Simulation summary

MGGAC run on GeIBr2 [C2/m], at 1 GPa finished: calculated direct band gap = 3.276 eV
DSH run on NaLi2MoF6 [R-3] finished: calculated electronic band gap = 8.36 eV
DFT (PBEsol) run on Pt3Ni2 [P-1], no spin finished: V/N = 13.3 Å³/atom
PET-OMat-S (machine-learned potential) run on Sr2ScInTe4 [P2/m, no. 10] finished: lowest q = 0 optical phonon frequency ν_opt (minus sign if imaginary) = 39.33 cm-1
DFT (PBEsol) run on WSe3O12 [C2, no. 5], ε_[001] = -2%, uniaxial finished: strain energy per atom = 2.944 meV/atom, uniaxial stress (tension positive) = -4.519 GPa
HSEsol run on MnCo2Ga3 [P4/mmm] (remark: doubtful: the run may have ended in a false, metastable or unconverged electronic or spin state) finished: V/N = 12.3 Å³/atom
DFT (r2SCAN) run on ZrNi2As2 [I4/mmm] finished: enthalpy of formation = -0.58 eV per atom
DFT (PBEsol) run on Co2AgCu [R-3m, no. 166], parallel spin alignment finished: net spin moment = 0.81 Bohr magnetons per atom
DFT (PBEsol) run on Fe5Pb [P4/mmm, no. 123], ferromagnetic order finished: lattice parameter along the a axis = 3.064 angstrom, cell length c = 8.535 angstrom, theoretical density = 10.08 g/cm3, mean nearest-neighbor separation = 2.518 angstrom
rev-vdW-DF2 run on In3GaSe4 [P3m1, no. 156], ε_[11-20] = -2.4%, uniaxial finished: strain energy per atom = 3.175 meV/atom, uniaxial stress (tension positive) = -1.476 GPa
hybrid DFT (HSE06) run on Ta3Nb2C5 [Immm, no. 71] finished: average DOS within approximately ±0.2 eV of the Fermi level = 0.278 states/eV per atom
DFT (PBEsol) run on MgPbSnTe3 [P3m1, no. 156], ε_[0001] = -3%, uniaxial (remark: doubtful: the gap is so narrow that the bands may be crossed or inverted) finished: calculated direct band gap = 0.372 eV
PBEsol+DMFT run on Fe5Ir4 [I4/mmm], +2.4% shear strain between [110] and [001] (remark: not the ground state) finished: maximum PM-phase persistent d-shell moment = 1.126 μB, largest instantaneous d-shell moment m_inst = 2.107 μB, mass enhancement m*/m = 2.083
r2SCAN+D3(BJ) run on 1T-niobium diselenide, ε_[11-20] = +1.2%, uniaxial finished: V/N = 22.0 Å³/atom; vs lab value: unstrained NbSe2 (P-6m2): volume 21.56 Å³/atom (diffraction)
HSE06+D3 run on C4H12CuN2O4 [P21/c] finished: highest spin magnetic moment among all atomic sites = 0.691 μB
TPSS run on Sr2ScNbO6 [P4/mbm, no. 127] (remark: doubtful: it includes the strain energy of another functional's geometry) finished: enthalpy of formation = -3.14 eV per atom
DFT (PBEsol) run on MoCo4Pt [F-43m, no. 216] (remark: without LO-TO splitting) finished: top zone-centre optical mode = 421 cm-1
DFT (r2SCAN) run on SrIr2P2 [I4/mmm], -3% uniaxial strain along [110] finished: average strain perpendicular to the loading direction = 0.809 %
DFT-LDA run on Ti3SiB [Cmcm], at 6 GPa finished: average DOS within approximately ±0.2 eV of the Fermi level = 0.720 states/eV per atom
rev-vdW-DF2 run on AsFCl2 [Cm], at 4 GPa finished: electron band mass = 0.65 m_0
DFT (r2SCAN) run on InGaAlAs3 [P3m1, no. 156] finished: lowest q = 0 optical phonon frequency ν_opt (minus sign if imaginary) = 50.31 cm-1
DFT (PBEsol) run on VSi [P2_13, no. 198] finished: V/N = 12.9 Å³/atom
evGW0@PBEsol run on Al3B3N3SbP2 [P31m, no. 157], biaxial ε∥ = +1.5%, (0001) plane finished: strong optical absorption onset E_onset at 10 μm⁻¹ = 3.287 eV, optical reflectance for 589 nm light = 24.09 %, RI at 589 nm = 2.927, imaginary part of the refractive index at 589 nm = 0.048, RI at 193 nm = 2.481, imaginary part of the refractive index at 193 nm = 1.668
DFT (PBEsol) run on iridium dioxide [P4_2/mnm, no. 136] finished: V/N = 10.6 Å³/atom; vs lab value: volume 10.68 Å³/atom (diffraction)
optPBE-vdW run on Ti4ZrS10 [P-3m1] finished: enthalpy of formation = -1.51 eV per atom
DFT (PBEsol) run on MgMnSe2 [P-4m2, no. 115] finished: lowest q = 0 optical phonon frequency ν_opt (minus sign if imaginary) = 64.14 cm-1
hybrid DFT (HSE06) run on Be2HgZnS4 [Cm, no. 8] finished: theoretical density = 4.666 g/cm3, mean nearest-neighbor separation = 2.182 angstrom, lattice parameter along the a axis = 12.53 angstrom, b-axis lattice constant = 3.692 angstrom, cell length c = 6.438 angstrom, conventional unit-cell parameter β = 99.71 °
DFT (PBEsol) run on BaCa3S4 [Cmmm, no. 65] finished: V/N = 24.8 Å³/atom
HSE12s run on V2RuIrRh8 [C2/m, no. 12], [100]–[010] shear strain: +1.2% finished: average DOS within approximately ±0.4 eV of the Fermi level = 0.597 states/eV per atom
PET-OMat-S (machine-learned potential) run on Mg2Hf2Ti [I4/mmm, no. 139] finished: lowest q = 0 optical phonon frequency ν_opt (minus sign if imaginary) = 72.43 cm-1
HISS run on NbNiAs [P-62m] finished: calculated electronic band gap = 0.00 eV
PET-OMat-S (machine-learned potential) run on YZn4In [Cmmm, no. 65] finished: V/N = 18.8 Å³/atom